Computed values

Fe₂Sb₃ [R3̄c], (0001)-plane biaxial strain: +1.5% | r²SCAN+rVV10 | mean density of states in a window of roughly ±0.2 eV centred on E_F 0.665 states/eV per atom | spin polarization ratio near the Fermi energy -28.35 % | largest local magnetic moment (spin contribution) 2.532 μB
InPd₂Ti [P4/mmm] | PBEsol | C13 121.8 GPa | C33 174.7 GPa | C44 53.73 GPa | VRH Poisson's ratio 0.385
Pb3Cd2S5 [I4/mmm], -1.5% biaxial strain in the (100) plane | r2SCAN | volume per atom 24 A^3/atom
IrAgCs₂Cl₆ [Fm3̄m] | HSE06 | formation energy from the elements -1.3 eV atom⁻¹
Mn6Al2O [P-3m1] | HSE06 | largest local magnetic moment (spin contribution) 3.923 μB
molybdenum mononitride [P6₃/mmc], under uniaxial strain of +0.8% in the [11̄00] direction | r²SCAN+SOC | volume per atom 10 A^3/atom; vs experiment: unstrained MoN (P63mc): volume = 10.01 Å³/atom (diffraction)
PtTiSnSe₆ [P3̄1c] | rev-vdW-DF2 | volume per atom 24 A^3/atom
Ga₂CoMgSr [P4/mmm], ferromagnetic | r2SCAN (remark: doubtful: the average over energy may be far from the value at the Fermi level itself, and can even change the other way) | mean density of states in a window of roughly ±0.4 eV centred on E_F 0.308 states/eV per atom
PbBeNa₂P₂ [P3m1], (0001) biaxial strain, ε_∥ = -3%, ε_⊥ = 0 | PET-OMAD-S (machine-learned potential) | strain energy 16.91 meV per atom | mean biaxial stress (tension positive) -4.490 GPa
ZnIr₃V₂ [P4/mmm] | MACE-MPA-0 (machine-learned potential) | volume per atom 14 A^3/atom
LuYSi₂ [Amm2] | PBEsol | lowest zone-centre optic mode frequency (negative when imaginary) 130.7 cm-1
Ti3Sn [Pm-3m] | LDA (VWN) | mean density of states in a window of roughly ±0.2 eV centred on E_F 1.532 states/eV per atom
TeBiCl [P3m1] | MACE-MPA-0+D3(BJ) (machine-learned potential) | formation energy from the elements -0.7 eV atom⁻¹; vs experiment: TeBiCl (P63mc): formation enthalpy = -165.2 kJ/mol (298 K, from decomposition vapour pressure data)
Bi₆S₂Te₇ [C2/m], (100)-plane biaxial strain: -4.5% | PET-MAD-S 1.6+D3(BJ) (machine-learned potential) | strain energy 14.84 meV per atom | mean biaxial stress (tension positive) -0.710 GPa
InPdNiSrSi [Pma2] | PBEsol | formation energy from the elements -0.6 eV atom⁻¹
Heusler SnCo₂Hf [Fm3̄m] | PBEsol | volume per atom 15 A^3/atom; vs experiment: volume = 15.03 Å³/atom (diffraction)
B₆As₅Sb [Cm], (001)-plane biaxial strain: +1% | GFN1-xTB (tight binding) | computed E_g (direct) 1.260 eV
Bi2GeO5 [Cmc21], -3.6% uniaxial strain along [010], other dimensions held | r2SCAN | avg. NN distance r_NN 1.961 Å | d_min(O–first shell) 1.728 Å | longest O–X distance (X = first-shell neighbor) 2.750 Å
LaNa₃As₂ [P3̄m1] | PBEsol (remark: without LO-TO splitting) | maximum zone-center phonon frequency (no LO-TO splitting) 235 cm-1
C₃₀H₁₆N₉ [P1̄], at p = 1 GPa | rVV10 (remark: doubtful) | volume per atom 10 A^3/atom; vs experiment: C30H16N9 (P-1) at ambient pressure: volume = 11.43 Å³/atom (100 K, diffraction)
CoFe₂LaC [P4/mmm] | rVV10 | mean density of states in a window of roughly ±0.2 eV centred on E_F 0.915 states/eV per atom | spin polarization ratio near the Fermi energy -62.90 %
Au5SnAs2 [Immm] | r2SCAN | mean density of states in a window of roughly ±0.2 eV centred on E_F 0.353 states/eV per atom
SrRaSTe [Cm] | r2SCAN | CBM effective mass 0.42 m0
CeAg3As2 [P-3m1] | SevenNet-0 (machine-learned potential) | lowest zone-centre optic mode frequency (negative when imaginary) 54.05 cm-1